Computed values

We ran DFT-PBEsol on tetragonal Hf2TiO6 [P4_2/mnm] and found that its mean atomic volume is 12 Å³ per atom.
When tetragonal ordered Ta0.1Nb0.9 [P4/mmm] is calculated with MACE-MPA-0 (machine-learned potential), the mean atomic volume is 18 Å³ per atom.
We ran DFT-PBEsol on monoclinic Mg2Pd3Pb [C2/m] and found that its mean atomic volume is 17 Å³ per atom.
We ran PET-OMat-S (machine-learned potential) on rhombohedral CdAlSbS [R3m] and found that its mean atomic volume is 28 Å³ per atom.
When hexagonal Zr2MoB6 [P6/mmm] is calculated with DFT-r2SCAN, the mean atomic volume is 10 Å³ per atom.
When monoclinic neodymium dioxide [C2/m] is calculated with DFT-PBEsol, the mean atomic volume is 14 Å³ per atom.
When TaGe2 [P6222] is calculated with DFT-r2SCAN, the mean atomic volume is 16 Å³ per atom. In experiments on TaGe2 (P6222), the volume is 15.79 Å³/atom (diffraction).
We ran r2SCAN+rVV10 on hexagonal MgNi6Ge6 [P6/mmm] and found that its mean atomic volume is 13 Å³ per atom.
When NdAlH6 [R-3m] is calculated with CHGNet 0.3.0 (machine-learned potential), the mean atomic volume is 9 Å³ per atom.
When α-SnO [P4/nmm] is calculated with DFT (LDA), the mean atomic volume is 17 Å³ per atom. Measurements on it find a volume of 18.13 Å³/atom (296 K, diffraction).
When V3Mo2Al [P4/mmm] is calculated with DFT-r2SCAN, the mean atomic volume is 14 Å³ per atom.
We ran GFN1-xTB (tight binding) on monoclinic W2ReMo2S6Se4 [Cm] and found that its mean atomic volume is 18 Å³ per atom.
When monoclinic Pt5PdCu6 [P2/m] is calculated with EAM (force field), the mean atomic volume is 13 Å³ per atom.
When Pd3Au4Cu [C2/m] is calculated with PET-MAD-S 1.6 (machine-learned potential), the mean atomic volume is 16 Å³ per atom.
When LaScAs2Te2 [Pmn21] is calculated with DFT-HSE06, the mean atomic volume is 25 Å³ per atom.
We ran DFT-r2SCAN on trigonal SrRuIrO6 [P312] (remark: doubtful) and found that its mean atomic volume is 14 Å³ per atom.
We ran DFT-HSE06 on cubic Sc4C3 [I-43d] and found that its mean atomic volume is 13 Å³ per atom.
We ran TM on orthorhombic Ti2VSi2Ge [Cmmm] and found that its mean atomic volume is 14 Å³ per atom.
When monoclinic gallium orthovanadate [C2/m] is calculated with DFT-HSE06, the mean atomic volume is 11 Å³ per atom.
When Nb2SnC [Cmcm] is calculated with DFT-r2SCAN, the mean atomic volume is 16 Å³ per atom.
When Ti2V2W3 [R-3m] is calculated with PET-OMat-S (machine-learned potential), the mean atomic volume is 15 Å³ per atom.
We ran DFT-HSE06 on orthorhombic Pt3Ag5 [Cmmm] and found that its mean atomic volume is 17 Å³ per atom.
When NiAsO4 [I41md] is calculated with MACE-MPA-0 (machine-learned potential), the mean atomic volume is 10 Å³ per atom.
When trigonal Co2Ni3Cu [P-3m1] is calculated with MACE-MPA-0 (machine-learned potential), the mean atomic volume is 11 Å³ per atom.
When orthorhombic Fr3KBr2Cl2 [Cmmm] is calculated with LAK, the mean atomic volume is 44 Å³ per atom.
We ran DFT-PBEsol on rhombohedral LaTlSSe [R3m] and found that its mean atomic volume is 29 Å³ per atom.
When orthorhombic BaPtSn3 [Fmm2] is calculated with MS-PBEl, the mean atomic volume is 27 Å³ per atom.
When tetragonal LaIr2In2 [I4/mmm] is calculated with DFT-PBEsol, the mean atomic volume is 22 Å³ per atom.
We ran DFT-r2SCAN on monoclinic Fe3Co2PtNi6 [Pm] and found that its mean atomic volume is 11 Å³ per atom.
When orthorhombic Sc6Ru5Sn [Immm] is calculated with DFT-r2SCAN, the mean atomic volume is 17 Å³ per atom.
When monoclinic Mg2Pd3Zn4 [C2/m] is calculated with MACE-MPA-0 (machine-learned potential), the mean atomic volume is 15 Å³ per atom.
We ran DFT-PBEsol on orthorhombic Ti3Sn [Pmmn] and found that its mean atomic volume is 17 Å³ per atom.